{"formula": "CsCl-type LaIn", "xc": "r2SCAN meta-GGA", "V/N [Å^3/atom]": 31.0}
{"formula": "Y2GaP", "sg": "Cmcm", "xc": "r2SCAN meta-GGA", "net spin moment [μ_B/atom]": 0.00}
{"formula": "ZrGeO4", "sg": "I41/a", "xc": "r2SCANh", "static k value": 16.4}
{"formula": "NbNiSi", "sg": "Pnma", "xc": "r2SCAN meta-GGA", "B_0 [GPa]": 222}
{"formula": "monoclinic Gd2MoO6", "case": "(4 2 -1) slab", "xc": "r2SCAN+U", "ionisation energy [eV]": 6.33}
{"formula": "NaNi3O6", "sg": "C2/m", "case": "(1 0 -1) slab", "xc": "r2SCAN meta-GGA", "surface energy σ [J m⁻²]": 0.89}
{"formula": "AgInTeSe", "sg": "I212121", "case": "temperature: 600, bands: hse06, carriers: electrons, doping: 19", "xc": "perturbation theory (r2SCAN)", "ε_∞ used in AMSET": 9.1}
{"formula": "double perovskite La2FeCrO6", "sg": "P21/c", "xc": "r2SCAN+U, by a search for non-collinear orders", "total magnetization from a noncollinear calculation [μB per formula unit]": 2.00}
{"formula": "CoSb(PO4)2", "sg": "P-1", "xc": "r2SCAN+U+rVV10", "B_0 [GPa]": 63}
{"formula": "KCuZrS3", "sg": "Cmcm", "xc": "r2SCAN meta-GGA", "heat of formation [eV per atom]": -1.50}
{"formula": "barium zincate", "sg": "P3121", "xc": "PBE0", "V/N [Å^3/atom]": 16.8, "measured": "volume = 17.00 Å³/atom (diffraction)"}
{"formula": "TiGe2O6", "sg": "P42/mnm", "xc": "HSE06 hybrid DFT", "theoretical band gap [eV]": 3.31}
{"formula": "chalcopyrite BeSiAs2", "sg": "I-42d", "xc": "r2SCAN meta-GGA", "mass density [g cm⁻³]": 4.09, "energy relative to the most stable decomposition products [meV atom⁻¹]": -116, "E_coh [eV per atom]": 3.84}
{"formula": "HgSn2Bi2", "sg": "I4/mmm", "xc": "r2SCAN+rVV10, for the best-conducting or the mean polarisation", "remark": "above a zero of ε1 at 1.07 eV that is too damped to count", "lowest plasmon energy (best-conducting or mean polarization) [eV]": 12.89}
{"formula": "bismuth sulfate", "sg": "C2/c", "xc": "an independent-particle absorption spectrum (r2SCAN, shifted to HSE06's gap)", "theoretical absorption onset relative to the band gap [eV]": 0.05, "birefringence value (Δn) at λ = 589 nm": 0.059, "optical constant n at 589 nm": 1.77}
{"formula": "ZnRuO4", "sg": "P2/c", "xc": "Boltzmann equation in r2SCAN", "fractional contribution of intermode tunnelling to κ_ph at T = 300 K from the phonon Boltzmann equation in r2SCAN [%]": 7.02, "average relative linewidth ⟨Γ/ω⟩ at 300 K from the r2SCAN phonon Boltzmann equation [%]": 2.53}
{"formula": "double perovskite LiLa2RuO6", "xc": "PBEsol, on the structure from r2SCAN", "PBEsol high-frequency dielectric constant": 7.55}
{"formula": "Cr2SnSeO8", "sg": "Cmmm", "xc": "r2SCAN+U", "phonon mean free path at 50% cumulative lattice thermal conductivity at 300 K (BTE, r2SCAN+U) [nm]": 80.2, "four-phonon scattering fraction for heat-carrying modes at 300 K from the Boltzmann transport equation with r2SCAN+U [%]": 5.0}
{"formula": "NdMg4Ga2", "sg": "P42/mnm", "xc": "r2SCAN meta-GGA", "heat of formation [eV per atom]": -0.32}
{"formula": "BeGeN2", "sg": "Pna21", "case": "(210) surface", "xc": "r2SCAN meta-GGA", "surface energy σ [J m⁻²]": 2.29}
{"formula": "B1 titanium carbide", "xc": "HSE06 with spin-orbit coupling", "reciprocal-space spacing of the Weyl points (WPs) closest to the Fermi level with the HSE06 hybrid functional [Å⁻¹]": 0.00, "log10 of the conduction electron concentration in cm⁻³ at 300 K (HSE06)": 21.3}
{"formula": "IrGeAs", "sg": "Pmn21", "xc": "r2SCAN+rVV10", "mass density [g cm⁻³]": 11.13, "energy relative to the most stable decomposition products [meV atom⁻¹]": 2, "E_coh [eV per atom]": 5.32}
{"formula": "ZrNbFe4", "sg": "F-43m", "xc": "r2SCAN meta-GGA", "proportion of the positive part of the thermal expansion coefficient α at 300 K cancelled by phonons with Grüneisen parameter γ < 0, from the r2SCAN functional [%]": 0.00, "direction-averaged CLTE at 300 K (full QHA with r2SCAN) [ppm/K]": 8.1}
{"formula": "La4Zn2O", "sg": "I4/mmm", "xc": "r2SCAN meta-GGA", "⟨ε_2^inter⟩ (λ = 800–2500 nm)": 32.0, "volume-normalized absorption cross-section of a small spherical particle in water, averaged over λ = 700–1350 nm [μm² per μm³]": 4.9, "volume-normalized absorption cross-section of a small spherical particle in water, averaged over λ = 400–700 nm [μm² per μm³]": 21.5}
{"formula": "La2SnSe", "sg": "R-3m", "xc": "r2SCAN meta-GGA", "net spin moment [μ_B/atom]": 0.00}
{"formula": "Ge7Si25", "sg": "P1", "case": "(1-10) surface", "xc": "r2SCAN meta-GGA", "surface energy σ [J m⁻²]": 1.45}
{"formula": "Er2(SO4)3", "sg": "Pbcn", "xc": "HSE06 hybrid DFT", "static k value": 6.0}
{"formula": "La3YO6", "sg": "R-3", "xc": "fully quasi-harmonic phonons in HSE06 (with r2SCAN's k-mesh correction)", "HSE06 fully quasi-harmonic mean linear CTE at 300 K [ppm/K]": 7.9}
{"formula": "CuGaSeS", "sg": "I212121", "xc": "HSE06 hybrid DFT", "phonon thermal conductivity in the direction of highest conductivity at 300 K from HSE06 Boltzmann transport calculations [W/mK]": 6.71}
{"formula": "Ag2Ga2SeS3", "sg": "C2", "case": "(2 1 0) slab", "xc": "r2SCAN+rVV10", "surface energy σ [J m⁻²]": 0.61}
{"formula": "Cu2MgSiSe2S2", "sg": "Pmn21", "xc": "HSE06+D3", "net spin moment [μ_B/atom]": 0.00}
{"formula": "zinc telluride", "sg": "F-43m", "xc": "HSE06 with independent particles", "HSE06 high-frequency dielectric constant in the independent-particle approximation": 6.98, "linear absorption coefficient at a wavelength of 248 nm from HSE06 hybrid-functional bands [per μm]": 71.06, "measured": "electronic permittivity = 7.28 (sphalerite)"}